Simulation summary

In experiments on unstrained Zr3Sn (Pm-3n), the volume is 22.31 Å³/atom (diffraction). Zr3Sn [Fm-3m] (+1.5% uniaxial strain along [111]) was studied in r²SCAN, where its volume per atom equals 22.3 Å³/atom.

RuCo2Si6 [Immm] (at 5 GPa) was studied in PBEsol, where its volume per atom equals 12.9 Å³/atom.

Within PBE, CoIrSi4 [P4/mmm] is found to have a volume per atom of 14.2 Å³/atom.

In experiments on unstrained Cu3Sn (Cmcm), the volume is 14.27 Å³/atom (293 K, diffraction). Within LDA, Cu3Sn [P63/mmc] (-2% biaxial strain in the (0001) plane) is found to have a volume per atom of 13.1 Å³/atom.

InGaAlSb3 [P3m1] (+2.25% uniaxial strain along [1-100]) was studied in PBEsol, where its volume per atom equals 31.1 Å³/atom.

La4P2Te3 [P-6m2] was studied in MACE-MPA-0 (machine-learned potential), where its volume per atom equals 35.3 Å³/atom.

SnSi3O8 [C2/m] (-2% biaxial strain in the (010) plane) was studied in PET-OMat-S (machine-learned potential), where its volume per atom equals 8.8 Å³/atom.

Within vdW-DF-cx, Cd2HgSe3 [I-4m2] is found to have a volume per atom of 29.5 Å³/atom.

zinc-blende gallium antimonide [F-43m] (+3% uniaxial strain along [001]) was studied in PBE, where its volume per atom equals 30.3 Å³/atom.

Measurements on AgVO3 (C2/c) find a volume of 14.08 Å³/atom (diffraction). silver metavanadate [Fd-3m] was studied in r²SCAN, where its volume per atom equals 12.0 Å³/atom.

HgZnSTe [P3m1] (-0.75% biaxial strain in the (0001) plane) was studied in revPBE, where its volume per atom equals 29.3 Å³/atom.

zirconium titanate [I-4m2] (-3% biaxial strain in the (001) plane) was studied in MACE-MPA-0+D3(BJ) (machine-learned potential), where its volume per atom equals 12.9 Å³/atom.

ScGaAl2N4 [P3m1] was studied in PBE, where its volume per atom equals 11.9 Å³/atom.

Within PBEsol, Sc3GaN4 [R-3m] is found to have a volume per atom of 10.7 Å³/atom.

Ta2Nb3As5 [C2/m] (at 9 GPa) was studied in PBEsol, where its volume per atom equals 17.1 Å³/atom.

Within LDA, CdGa2SnO6 [P-6m2] is found to have a volume per atom of 12.3 Å³/atom.

Within rigid-ion Morse (force field), MgZnGeSiO6 [R3] is found to have a volume per atom of 9.5 Å³/atom.

SnSi4C5 [P3m1] (-1% uniaxial strain along [0001]) was studied in MACE-MPA-0 (machine-learned potential), where its volume per atom equals 11.6 Å³/atom.

PbGePAs [R3m] was studied in PBE+D3(BJ), where its volume per atom equals 28.8 Å³/atom.

sodium chromite [C2/m] was studied in PBEsol, where its volume per atom equals 10.0 Å³/atom.

Sn2GeSi5 [P-42m] was studied in SevenNet-0 (machine-learned potential), where its volume per atom equals 23.8 Å³/atom.

Within PET-OMat-S (machine-learned potential), Ta2WC3 [I4/mmm] is found to have a volume per atom of 11.0 Å³/atom.

Measurements on unstrained SrTiO3 (Pm-3m) find a volume of 11.91 Å³/atom (diffraction). Within CHGNet 0.3.0 (machine-learned potential), strontium titanium oxide [P63/mmc] (+1.2% biaxial strain in the (0001) plane) is found to have a volume per atom of 12.9 Å³/atom.

Within LDA, Ge2Bi2Te5 [R3m] is found to have a volume per atom of 30.3 Å³/atom.

Within PET-OMAD-S (machine-learned potential), BiAlS3 [R3c] is found to have a volume per atom of 21.0 Å³/atom.

V4CP2 [P-62m] was studied in SevenNet-l3i5 (machine-learned potential), where its volume per atom equals 11.9 Å³/atom.

HgPb2Sn [Cm] was studied in r²SCAN, where its volume per atom equals 28.7 Å³/atom.

Co2GaAl [P4/mmm] was studied in PBE, where its volume per atom equals 11.8 Å³/atom.

HfSSe [P3m1] was studied in rev-vdW-DF2, where its volume per atom equals 23.6 Å³/atom.

NbPdGe [P4/nmm] was studied in PET-OMat-S (machine-learned potential), where its volume per atom equals 17.1 Å³/atom.

Pb2SeTe [Cm] was studied in PBE, where its volume per atom equals 33.0 Å³/atom.

Within PBE, PbSi4C5 [R3m] (-1.2% biaxial strain in the (0001) plane) is found to have a volume per atom of 11.7 Å³/atom.